1. hexagonal Hg3AsS4Cl (space group P6_3mc, hexagonal), based on the r2SCAN crystal structure: G0W0 from PBE calculated electronic band gap 2.4 eV [expt.: optical gap = 2.41 eV (taken as an indirect gap, at room temperature, from a Tauc plot of absorption, on a single crystal)]
2. orthorhombic perovskite neodymium scandate, based on the r2SCAN crystal structure: HISS (remark: 4f levels left out) calculated electronic band gap 7.1 eV [expt.: NdScO3 (Pnma): optical gap = 5.52 eV (extrapolated as a direct edge, at an unstated temperature, by spectroscopic ellipsometry, on a film)]
3. trigonal tellurium (space group P3_121, trigonal), using the r2SCAN-rVV10 relaxed structure: G0W0 from PBE calculated electronic band gap 0.4 eV [expt.: band gap = 0.33 eV (298 K)]
4. orthorhombic CrCl2 (chromium(II) chloride) (space group Pnnm, orthorhombic): rev-vdW-DF2 calculated electronic band gap 0.8 eV
5. monoclinic LaVO4 (lanthanum vanadate) (space group P2_1/c, monoclinic), based on the r2SCAN crystal structure: LC-ωPBE calculated electronic band gap 10.7 eV [expt.: band gap = 3.5 eV (monoclinic monazite, powder)]
6. red bronze KMo3O9 (space group C2/m): HSE06+D3 calculated electronic band gap 1.1 eV
7. tetragonal SrCu2O2 (space group I4_1/amd, tetragonal): HSEsol calculated electronic band gap 3.1 eV [expt.: optical gap = 3.3 eV (tetragonal, direct, approximate)]
8. Sr-åkermanite (Sr2MgSi2O7) (space group P-421m): HSE06 hybrid DFT calculated electronic band gap 6.3 eV [expt.: optical gap = 7.29 eV (powder, 10 K, host exciton peak in synchrotron VUV excitation spectrum)]
9. tetragonal Tl4PbTe3 (space group I4/mcm, tetragonal), using the r2SCAN-rVV10 relaxed structure: G0W0 from HSE06 calculated electronic band gap 0.6 eV [expt.: band gap = 0.19 eV (tetragonal, single crystal, ellipsometry / UV-vis diffuse reflectance)]
10. cubic Ru2VSi (space group Fm-3m, cubic): revPBE calculated electronic band gap 0.0 eV
11. monoclinic Ag2In2GeSe6 (space group Cc, monoclinic): HSE06+D3 calculated electronic band gap 1.4 eV [expt.: band gap = 1.62 eV (100 K, optical absorption edge)]
12. triclinic Rb2In2(Te4O10)(TeO3)2 (space group P-1, triclinic), based on the r2SCAN crystal structure: G0W0 from PBE calculated electronic band gap 4.9 eV
13. α-germanium selenide (space group Pnma, orthorhombic): HSEsol calculated electronic band gap 1.2 eV [expt.: band gap = 1.0 eV (single crystal, optical absorption)]
14. La2Ti2O7 (space group P21), on the r2SCAN structure: PBE0 calculated electronic band gap 5.2 eV [expt.: band gap = 3.8 eV (monoclinic perovskite)]
15. Tl2TeI6 (space group P21/c): r²SCANh calculated electronic band gap 2.3 eV [expt.: optical gap = 1.47 eV (optical)]
16. YAB (YAB): HSEsol calculated electronic band gap 7.4 eV [expt.: optical gap = 7.29 eV (vacuum-ultraviolet transmission cutoff)]
17. tetragonal ordered In0.5Al0.5P (space group I-42d, tetragonal): MS2 calculated electronic band gap 2.0 eV [expt.: In0.5Al0.5P (zincblende random alloy, F-43m): smallest direct gap = 2.6 eV (film, low-temperature optical absorption)]
18. La3LuSe6 (space group Pnnm): r²SCAN0 calculated electronic band gap 1.9 eV [expt.: band gap = 1.26 eV (powder, diffuse reflectance)]
19. O'3-sodium nickel oxide: revPBE+D3 calculated electronic band gap 0.1 eV
20. berthierite (FeSb2S4) (space group Pnma): HSE06, corrected for spin-orbit coupling calculated electronic band gap 2.0 eV
21. Zn2GeO4 (space group R-3): HSEsol calculated electronic band gap 4.1 eV [expt.: band gap = 4.4 eV (powder, diffuse reflectance)]
22. gamma-Ge3N4 (space group Fd-3m): r2SCAN meta-GGA calculated electronic band gap 2.6 eV
23. CsGeB3O7 (space group Pna21), on the r2SCAN structure: r²SCANh calculated electronic band gap 6.5 eV [expt.: band gap = 5.76 eV]
24. ferroelectric LiTaO3 (space group R3c): r²SCAN+D3 calculated electronic band gap 4.4 eV [expt.: band gap = 4.53 eV (powder, diffuse reflectance)]
25. monoclinic P2Se5 (phosphorus pentaselenide) (space group P2_1/c, monoclinic): revPBE (remark: it relaxed far from the starting structure) calculated electronic band gap 1.6 eV
26. monoclinic TiS3 (titanium trisulfide) (space group P2_1/m, monoclinic): BEEF-vdW calculated electronic band gap 0.3 eV [expt.: band gap = 0.9 eV (77 K, photocurrent spectroscopy)]
27. Bi2WO6 (space group Pca21), on the r2SCAN structure: G0W0 from r²SCAN calculated electronic band gap 3.8 eV
28. cubic zirconium tungstate (space group P2_13, cubic): DFT (PBEsol) calculated electronic band gap 3.6 eV [expt.: band gap = 4.0 eV (powder)]
29. monoclinic Rb2Zn3(SeO3)4 (space group P2_1/c, monoclinic): r²SCAN+rVV10 calculated electronic band gap 4.5 eV
30. orthorhombic CaGa2O4 (calcium gallate) (space group Pna2_1, orthorhombic): RPBE calculated electronic band gap 3.0 eV
31. chalcopyrite CuAlSe2 (space group I-42d): r²SCAN0 calculated electronic band gap 3.4 eV [expt.: band gap = 2.67 eV (direct)]
32. Li2In2GeS6 (space group Cc): HSEsol calculated electronic band gap 3.0 eV [expt.: band gap = 3.45 eV]